{"compound": "InGa4P5", "space_group": "R3m, rhombohedral", "method": "r²SCAN", "remark": "doubtful: it includes the strain energy of another functional's geometry", "formation energy per atom [eV/atom]": -0.46}
{"compound": "Sr4ZrTi3O12", "space_group": "Pmmm, orthorhombic", "system": "at a pressure of 2 GPa", "method": "GGA-PBE", "electron band mass [m0]": 0.60}
{"compound": "MgZnSiO4", "space_group": "Imma", "system": "-1.2% uniaxial strain along [010]", "method": "MACE-MPA-0 (machine-learned potential)", "strain energy [meV atom⁻¹]": 0.987, "uniaxial stress (tension positive) [GPa]": -2.640}
{"compound": "CoNi2WO6", "space_group": "R3", "system": "at 4 GPa", "method": "PET-OMat-S (machine-learned potential)", "volume per atom [Å3/atom]": 10.5}
{"compound": "Na2TaNbO6", "space_group": "R-3, rhombohedral", "system": "uniaxial strain ε = -1% along [0001]", "method": "GGA-PBE", "remark": "doubtful", "directionally averaged hole effective mass (harmonic mean) [m0]": 3.571}
{"compound": "CdMnBi2", "space_group": "P4/nmm, tetragonal", "method": "HSE03", "largest on-site spin moment [Bohr magnetons]": 4.209}
{"compound": "CoAgSi2", "space_group": "Pmc2_1, orthorhombic", "system": "(100) plane strained biaxially by -3%, remaining dimensions unchanged", "method": "GGA-PBEsol", "mean nearest-neighbor separation [angstrom]": 2.282, "shortest Co–neighbor distance in the first coordination shell [angstrom]": 2.212, "maximum first-shell Co–neighbour separation r_max [angstrom]": 2.352}
{"compound": "Pd", "method": "GGA-PBE", "volume per atom [Å3/atom]": 15.5, "observed": "volume = 14.71 Å³/atom (diffraction)"}